Computed values

BaCuIrNi in R3m by r2SCAN => lattice constant a 4.237 Å, lattice constant c 16.20 Å, density 8.940 g/cm³, mean distance to the nearest neighbour 2.582 Å
ScZrTaO6 in P42nm, +1.2% biaxial strain in the (001) plane by HSE06 => lattice constant a 4.849 Å, lattice constant c 9.433 Å, density 6.186 g/cm³, mean distance to the nearest neighbour 2.017 Å, shortest distance from Zr to its first shell of neighbours 2.086 Å, longest distance from Zr to its first shell of neighbours 2.116 Å
AlBN2 in R3m, at 5 GPa by r2SCAN => lattice constant a 2.829 Å, lattice constant c 27.76 Å, density 3.409 g/cm³, mean distance to the nearest neighbour 1.645 Å, shortest distance from N to its first shell of neighbours 1.514 Å, longest distance from N to its first shell of neighbours 1.864 Å
AlB2N3 in P-4m2, at 4.5 GPa by HSE06 => lattice constant a 2.686 Å, lattice constant c 11.79 Å, density 3.537 g/cm³, mean distance to the nearest neighbour 1.649 Å, shortest distance from N to its first shell of neighbours 1.597 Å, longest distance from N to its first shell of neighbours 1.801 Å
AsGaIn5PSb4 in Cm, -0.5% uniaxial strain along [100] by r2SCAN => lattice constant a 19.27 Å, lattice constant b 4.464 Å, lattice constant c 8.952 Å, density 5.481 g/cm³, mean distance to the nearest neighbour 2.645 Å, shortest distance from Sb to its first shell of neighbours 2.655 Å
Co2HfZnZr in Imm2 by r2SCAN => lattice constant a 4.041 Å, lattice constant b 5.178 Å, lattice constant c 7.364 Å, density 9.762 g/cm³, mean distance to the nearest neighbour 2.455 Å, shortest distance from Hf to its first shell of neighbours 2.604 Å
15R-SiC in R3m, -1.6% uniaxial strain along [11-20] by HSE06 => lattice constant a 3.069 Å, lattice constant c 37.75 Å, density 3.276 g/cm³, mean distance to the nearest neighbour 1.869 Å, shortest distance from C to its first shell of neighbours 1.868 Å, longest distance from C to its first shell of neighbours 1.889 Å [observed: unstrained SiC (15R, R3m): a = 3.073, c = 37.7 Å, density = 3.21 g/cm³]
RhTa in P4/mmm by r2SCAN => lattice constant a 2.857 Å, lattice constant c 3.825 Å, density 15.10 g/cm³, mean distance to the nearest neighbour 2.782 Å, mean distance from Ta to its 12 nearest neighbours 2.807 Å
CuInMg2S4 in I-42m by r2SCAN => lattice constant a 5.609 Å, lattice constant c 11.16 Å, density 3.360 g/cm³, mean distance to the nearest neighbour 2.379 Å, mean distance from Mg to its 4 nearest neighbours 2.444 Å
AlCoGe in P4/nmm by r2SCAN => lattice constant a 3.924 Å, lattice constant c 5.479 Å, density 6.240 g/cm³, mean distance to the nearest neighbour 2.450 Å, mean distance from Ge to its 10 nearest neighbours 2.634 Å
W3MoGeSi7 in P4mm by PBEsol => lattice constant a 3.213 Å, lattice constant c 15.72 Å, density 9.376 g/cm³, mean distance to the nearest neighbour 2.594 Å
HfInRu2 in P4/mmm by r2SCAN => lattice constant a 4.489 Å, lattice constant c 3.270 Å, density 12.49 g/cm³, mean distance to the nearest neighbour 2.777 Å
Al2O4Zn spinel by r2SCAN => lattice constant a 8.081 Å, density 4.616 g/cm³, mean distance to the nearest neighbour 1.917 Å, shortest distance from Al to its first shell of neighbours 1.912 Å, longest distance from Al to its first shell of neighbours 1.912 Å [observed: a = 8.086 Å (spinel, X-ray diffraction), density = 4.55 g/cm³ (gahnite, given as specific gravity)]
B2Ir2NSr in I4/mmm, at 5 GPa by r2SCAN => lattice constant a 3.808 Å, lattice constant c 10.30 Å, density 11.29 g/cm³, mean distance to the nearest neighbour 1.906 Å, mean distance from the Ir site to its 4 nearest neighbours 2.219 Å
Mg2PdPtSi4Sr2 in C222, +0.75% biaxial strain in the (100) plane by r2SCAN => lattice constant a 5.988 Å, lattice constant b 10.89 Å, lattice constant c 6.059 Å, density 5.360 g/cm³, mean distance to the nearest neighbour 2.650 Å, shortest distance from Mg to its first shell of neighbours 2.607 Å
rock-salt CdS in Fm-3m, +2% biaxial strain in the (111) plane by r2SCAN => lattice constant a 5.501 Å, density 5.769 g/cm³, mean distance to the nearest neighbour 2.751 Å, shortest distance from S to its first shell of neighbours 2.751 Å, longest distance from S to its first shell of neighbours 2.751 Å, strain normal to the (111) plane -1.753 % [observed: unstrained CdS (Fm-3m): a = 5.464 Å (powder); unstrained CdS (hexagonal, P63mc): density = 4.82 g/cm³ (298 K)]
InScSe3Zn in Cmcm, +1% biaxial strain in the (010) plane by r2SCAN => lattice constant a 3.978 Å, lattice constant b 14.40 Å, lattice constant c 10.54 Å, density 5.086 g/cm³, mean distance to the nearest neighbour 2.634 Å, shortest distance from Se to its first shell of neighbours 2.421 Å
AsCa3I2MgP in Pm by r2SCAN => lattice constant a 7.400 Å, lattice constant b 4.271 Å, lattice constant c 7.834 Å, density 3.545 g/cm³, mean distance to the nearest neighbour 2.879 Å, β of the conventional cell 107.4 °
hexagonal close-packed Zn, started as hcp by r2SCAN => lattice constant a 2.619 Å, lattice constant c 4.834 Å, density 7.563 g/cm³, mean distance to the nearest neighbour 2.619 Å, shortest distance from Zn to another atom 2.619 Å [observed: a = 2.66, c = 4.94 Å (hcp, 298 K), density = 7133 kg/m³ (hcp, 298 K)]
CdN6 in C2, -1.2% uniaxial strain along [100] by r2SCAN => lattice constant a 13.77 Å, lattice constant b 5.427 Å, lattice constant c 5.436 Å, density 3.282 g/cm³, mean distance to the nearest neighbour 1.314 Å, shortest distance from N to its first shell of neighbours 1.144 Å [observed: unstrained CdN6 (orthorhombic, Pbca): density = 3.24 g/cm³ (298 K)]
AgAlS2 in P3m1, -0.75% biaxial strain in the (11-20) plane by PBEsol => lattice constant a 3.481 Å, lattice constant c 6.702 Å, density 4.665 g/cm³, mean distance to the nearest neighbour 2.383 Å, shortest distance from Ag to its first shell of neighbours 2.376 Å, longest distance from Ag to its first shell of neighbours 2.649 Å [observed: unstrained AgAlS2 (chalcopyrite, I-42d): density = 3.94 g/cm³; unstrained AgAlS2 (P3m1): a = 3.5, c = 6.84 Å (diffraction)]
AlIn4P4Sb in Imm2 by r2SCAN => lattice constant a 4.202 Å, lattice constant b 4.203 Å, lattice constant c 29.72 Å, density 4.631 g/cm³, mean distance to the nearest neighbour 2.544 Å
Al4GeIr5 in P4/mmm, +2% uniaxial strain along [110] by PBEsol => lattice constant a 2.965 Å, density 13.85 g/cm³, mean distance to the nearest neighbour 2.583 Å, shortest distance from Al to its first shell of neighbours 2.565 Å, longest distance from Al to its first shell of neighbours 3.215 Å
AlAs4NSb4 in I-4 by r2SCAN => lattice constant a 8.281 Å, lattice constant c 7.274 Å, density 5.511 g/cm³, mean distance to the nearest neighbour 2.349 Å, shortest distance from As to its first shell of neighbours 2.453 Å, longest distance from As to its first shell of neighbours 2.685 Å
IrSrZn2 in R3m by r2SCAN => lattice constant a 4.356 Å, lattice constant c 16.12 Å, density 7.724 g/cm³, mean distance to the nearest neighbour 2.662 Å
reidite (ZrSiO4) in I41/a by r2SCAN => lattice constant a 4.739 Å, lattice constant c 10.53 Å, density 5.147 g/cm³, mean distance to the nearest neighbour 1.732 Å, shortest distance from Zr to its first shell of neighbours 2.148 Å, longest distance from Zr to its first shell of neighbours 2.273 Å [observed: a = 4.734, c = 10.481 Å (scheelite, quenched from high pressure, X-ray diffraction), density = 5.19 g/cm³ (scheelite type)]
w-BN in P63mc by r2SCAN => lattice constant a 2.546 Å, lattice constant c 4.212 Å, density 3.485 g/cm³, mean distance to the nearest neighbour 1.562 Å, mean distance from N to its 4 nearest neighbours 1.566 Å [observed: a = 2.55, c = 4.215 Å (wurtzite (B4), X-ray powder diffraction), density = 3.49 g/cm³ (wurtzite, calculated from X-ray data)]
CdGa2O6Sn in P-3m1 by r2SCAN+D3(BJ) => lattice constant a 3.208 Å, density 6.431 g/cm³, mean distance to the nearest neighbour 1.949 Å
InSe4Ta in P2/c, +1% uniaxial strain along [100] by r2SCAN => lattice constant a 6.030 Å, lattice constant b 7.655 Å, lattice constant c 6.527 Å, density 6.753 g/cm³, mean distance to the nearest neighbour 2.563 Å, shortest distance from In to its first shell of neighbours 2.668 Å
AgAl2CuS4 in I-42m by r2SCAN => lattice constant a 5.307 Å, lattice constant c 11.19 Å, density 3.726 g/cm³, mean distance to the nearest neighbour 2.312 Å, mean distance from Al to its 4 nearest neighbours 2.279 Å
Sr2TaNbO7 in Cm, -1.5% biaxial strain in the (001) plane by r2SCAN => lattice constant a 6.794 Å, lattice constant b 10.16 Å, lattice constant c 5.749 Å, density 4.795 g/cm³, mean distance to the nearest neighbour 1.963 Å, shortest distance from Sr to its first shell of neighbours 2.415 Å
Ca4N4Ru in P-1 by r2SCAN => lattice constant a 6.022 Å, lattice constant b 6.035 Å, lattice constant c 8.571 Å, density 3.859 g/cm³, mean distance to the nearest neighbour 2.132 Å, mean distance from Ca to its 4 nearest neighbours 2.449 Å